First-principles data

orthorhombic ordered Mg0.75Zn0.25S0.25Te0.25Se0.5 in Amm2, no. 38
functional: DFT (PBEsol)
remark: without LO-TO splitting
top zone-centre optical mode: 320 1/cm

Cd$_2$Mn in P4/mmm
functional: PBEsol+SOC
remark: not the ground state
net magnetic moment μ: 1.1 μB/atom

ZnCoMn$_2$ in F$\bar{4}$3m
functional: MACE-MPA-0 (machine-learned potential)
remark: not the ground state
B$_0$: 134 GPa

TiNbMo5 in Fmm2
functional: DFT (r2SCAN)
lattice parameter a: 3.170 angstrom
unit-cell edge length b: 4.521 angstrom
lattice parameter c: 31.44 angstrom
D$_{calc}$: 9.149 g/cm3
average nearest-neighbor distance: 2.715 angstrom
shortest bond length from Ti to its first coordination sphere: 2.726 angstrom

W3VS6Se2 in P3m1, at 2 GPa
functional: rVV10
cell volume per atom: 18 Å³ per atom

CdBa$_2$Te$_3$ in Pnma
functional: MACE-MPA-0 (machine-learned potential)
formation energy per atom: -1.4 eV atom⁻¹

SnTlFe$_6$ in P4/mmm, spins alternating (100) planes
functional: DFT (PBEsol)
electronic density of states near the Fermi level (within about 0.2 eV): 1.238 states/eV per atom
spin polarization ratio near the Fermi energy: -0.51 %
largest on-site spin moment: 2.586 μB
ΔE relative to the FM-initialized calculation: 153.0 meV per Fe atom

Zr$_2$Hf$_2$Se$_7$Te in Cm, +2% uniaxial strain along [001], other dimensions held
functional: r²SCAN+D3(BJ)
average nearest-neighbor distance: 2.697 angstrom
shortest bond length from Zr to its first coordination sphere: 2.674 angstrom
maximum first-shell Zr–neighbour separation r$_{max}$: 2.897 angstrom

KCaTa2O6 in Fm-3m, on the lattice of KBaTa2O6
functional: DFT (r2SCAN)
average nearest-neighbor distance: 2.191 angstrom
Ca-site bond length averaged over the 12 nearest neighbours: 2.862 angstrom

Rh$_8$RuOs in P2/m, -3% biaxial strain in the (100) plane
functional: OFR2
computed bandgap energy: 0.0 eV

AgMnF3 (silver manganese fluoride) in Pm-3m, on the lattice of AgZnF3
functional: MGGAC
electronic density of states near the Fermi level (within about 0.2 eV): 0.180 states/eV per atom
spin polarization ratio near the Fermi energy: 75.24 %
largest on-site spin moment: 4.510 μB

SiC2N4 in Pn-3m
functional: vdW-DF2
effective mass of electrons: 0.82 mₑ

Sb4N6Se in Pnnm
functional: DFT (PBEsol)
remark: doubtful: it relaxed to a cell whose proportions differ from the given one's by over 8%; without LO-TO splitting
top zone-centre optical mode: 827 1/cm

TiSiO$_4$ in Cmmm
functional: mBJ
effective mass of electrons: 1.09 mₑ

ZnCuPdLa in R3m
functional: LDA+SOC
computed bandgap energy: 0.0 eV

HfTa3Mo4 in P4/mmm
functional: PET-OMat-S (machine-learned potential)
G$_{VRH}$: 48.60 GPa
isotropic Young's modulus in the Voigt–Reuss–Hill (VRH) scheme: 135.1 GPa
elastic stiffness coefficient c$_{11}$: 265.2 GPa
elastic stiffness coefficient c$_{12}$: 195.9 GPa
elastic stiffness coefficient c$_{13}$: 150.0 GPa
elastic stiffness coefficient c$_{33}$: 307.5 GPa

Zr$_2$Al$_4$C$_5$ in R$\bar{3}$m
functional: DFT (r2SCAN)
cell volume per atom: 12 Å³ per atom
expt.: Zr2Al4C5 (R3m): volume 11.86 Å³/atom (diffraction)

Hg$_4$Cd$_2$S$_3$Se$_3$ in Cm
functional: N12
formation energy per atom: -0.3 eV atom⁻¹

AgCuPd$_6$Fe$_2$ in Cm
functional: v2-sregTM
electronic density of states near the Fermi level (within about 0.2 eV): 0.615 states/eV per atom
spin polarization ratio near the Fermi energy: -46.31 %
largest on-site spin moment: 3.109 μB

Y2Ni3MnGe4 in P-4m2, -2.4% biaxial strain in the (001) plane, other dimensions held
functional: DFT (r2SCAN)
remark: doubtful
spin polarization ratio near the Fermi energy: 6.38 %
E$_{strain}$: 17.06 meV/atom

PtCoSr$_3$O$_6$ in R$\bar{3}$c
functional: DFT-LDA
largest on-site spin moment: 2.482 μB

SnF2O3S2 in P3121
functional: TM
remark: doubtful: it includes the strain energy of another functional's geometry
formation energy per atom: -1.2 eV atom⁻¹

Ca2Cu2ZnO2S2 in I4/mmm
functional: hybrid DFT (HSE06)
computed bandgap energy: 2.2 eV

MnSi$_2$ in Fm$\bar{3}$m
functional: DFT (r2SCAN)
formation energy per atom: 0.0 eV atom⁻¹